Simulation summary

PET-MAD-S 1.6 (machine-learned potential) predicts that vacancy-ordered double perovskite SnCs2Cl6 has a shear modulus (Hill average) of 6.97 GPa, a Young's modulus (Hill average) of 17.40 GPa, an elastic constant C11 of 18.47 GPa, an elastic constant C12 of 8.01 GPa, an elastic constant C44 of 8.45 GPa and a Poisson's ratio (Hill average) of 0.248.
PET-OMat-S (machine-learned potential) gives Ru3IrSi4 (Pm) a shear modulus (Hill average) of 108.7 GPa, a Young's modulus (Hill average) of 279.9 GPa, a Poisson's ratio (Hill average) of 0.287, a longitudinal speed of sound in a polycrystal of 6.296 km/s, a transverse speed of sound in a polycrystal of 3.440 km/s and an elastic Debye temperature of 477.0 K.
In the lab, SnO2 (P42/mnm) shows a shear modulus of 101.8 GPa (cassiterite (rutile structure), 298 K, isotropic average), a Young's modulus of 233 GPa, a C11 of 261.7 GPa (cassiterite (rutile structure), 298 K), a C12 of 177.2 GPa (single crystal), a C13 of 156 GPa (single crystal, ultrasonic pulse superposition) and a C33 of 449.6 GPa (cassiterite (rutile structure), 298 K). r2SCAN meta-GGA gives rutile SnO2 (P42/mnm) a shear modulus (Hill average) of 98.85 GPa, a Young's modulus (Hill average) of 256.0 GPa, an elastic constant C11 of 256.3 GPa, an elastic constant C12 of 175.8 GPa, an elastic constant C13 of 151.2 GPa and an elastic constant C33 of 436.2 GPa.
As measured, GaN (F-43m) has a C11 of 285 GPa (4.7 K, picosecond acoustics). As measured, GaN (F-43m) has a Young's modulus of 293 GPa (film, Berkovich nanoindentation), a C12 of 149 GPa (film, 515 nm, 295 K, surface Brillouin scattering) and a C44 of 157.7 GPa (film, 515 nm, 295 K, surface Brillouin scattering). As measured, GaN (wurtzite, P63mc) has a shear modulus of 121 GPa (single crystal, indentation). r2SCAN meta-GGA gives zinc-blende GaN (F-43m) a shear modulus (Hill average) of 113.2 GPa, a Young's modulus (Hill average) of 285.3 GPa, an elastic constant C11 of 284.8 GPa, an elastic constant C12 of 154.6 GPa and an elastic constant C44 of 164.1 GPa.
Stillinger-Weber (force field) predicts that CdHgSTe (P3m1) has a shear modulus (Hill average) of 20.66 GPa, a Young's modulus (Hill average) of 54.62 GPa, an elastic constant C11 of 78.81 GPa, an elastic constant C12 of 39.49 GPa, an elastic constant C13 of 34.37 GPa and an elastic constant C33 of 85.61 GPa.
PET-OMAD-S (machine-learned potential) gives Cs2BrI (P4/mmm) a shear modulus (Hill average) of 4.69 GPa, a Young's modulus (Hill average) of 12.25 GPa, an elastic constant C11 of 16.51 GPa, an elastic constant C12 of 11.74 GPa, an elastic constant C13 of 3.24 GPa and an elastic constant C33 of 25.23 GPa.
PET-MAD-S 1.6 (machine-learned potential) predicts that Na3K2F5 (I4/mmm) has a shear modulus (Hill average) of 23.40 GPa, a Young's modulus (Hill average) of 58.79 GPa, an elastic constant C11 of 68.57 GPa, an elastic constant C12 of 34.93 GPa, an elastic constant C13 of 15.66 GPa and an elastic constant C33 of 92.17 GPa.
SevenNet-l3i5 (machine-learned potential) gives AlGa3Sc2N6 (P2/m) a shear modulus (Hill average) of 95.46 GPa, a Young's modulus (Hill average) of 249.6 GPa, a Poisson's ratio (Hill average) of 0.307, a longitudinal speed of sound in a polycrystal of 7.868 km/s, a transverse speed of sound in a polycrystal of 4.151 km/s and an elastic Debye temperature of 636.2 K.
PET-OMAD-S (machine-learned potential) gives NaGe2 (P-3m1) a shear modulus (Hill average) of 15.37 GPa, a Young's modulus (Hill average) of 39.67 GPa, an elastic constant C11 of 85.33 GPa, an elastic constant C12 of 32.68 GPa, an elastic constant C13 of 16.30 GPa and an elastic constant C33 of 29.32 GPa.
SevenNet-0 (machine-learned potential) predicts that GaIn5N4As2 (P31m) has a shear modulus (Hill average) of 23.61 GPa, a Young's modulus (Hill average) of 64.52 GPa, an elastic constant C11 of 110.3 GPa, an elastic constant C12 of 66.91 GPa, an elastic constant C13 of 58.90 GPa and an elastic constant C33 of 135.7 GPa.
PET-OMat-S (machine-learned potential) gives Pb2Ga2ZrSr (Amm2) a shear modulus (Hill average) of 12.95 GPa and a Young's modulus (Hill average) of 35.04 GPa.
Experimentally, Sn3N4 (γ, spinel, Fd-3m) has a shear modulus of 64 GPa (nanoindentation). r2SCAN meta-GGA gives β-Sn3N4 (P63/m) a shear modulus (Hill average) of 38.36 GPa, a Young's modulus (Hill average) of 104.5 GPa, an elastic constant C11 of 165.4 GPa, an elastic constant C12 of 112.9 GPa and an elastic constant C13 of 77.96 GPa.
GGA-PBE predicts that GaIn2As3 (P3m1) (remark: doubtful) has a shear modulus (Hill average) of 24.53 GPa, a Young's modulus (Hill average) of 63.46 GPa, an elastic constant C11 of 84.56 GPa, an elastic constant C12 of 40.52 GPa, an elastic constant C13 of 26.89 GPa and an elastic constant C33 of 103.6 GPa.
PET-OMat-S (machine-learned potential) gives GePb2 (P-3m1) a shear modulus (Hill average) of 11.30 GPa, a Young's modulus (Hill average) of 30.21 GPa, an elastic constant C11 of 45.37 GPa, an elastic constant C12 of 22.04 GPa, an elastic constant C13 of 23.38 GPa and an elastic constant C33 of 48.98 GPa.
optB88-vdW gives Cd4SSeTe2 (Pm) (remark: doubtful) a shear modulus (Hill average) of 11.15 GPa, a Young's modulus (Hill average) of 30.72 GPa, a Poisson's ratio (Hill average) of 0.378, a longitudinal speed of sound in a polycrystal of 3.286 km/s, a transverse speed of sound in a polycrystal of 1.456 km/s and an elastic Debye temperature of 153.8 K.
MACE-MPA-0 (machine-learned potential) gives CoNiB2 (Pmn21) a shear modulus (Hill average) of 109.3 GPa and a Young's modulus (Hill average) of 288.1 GPa.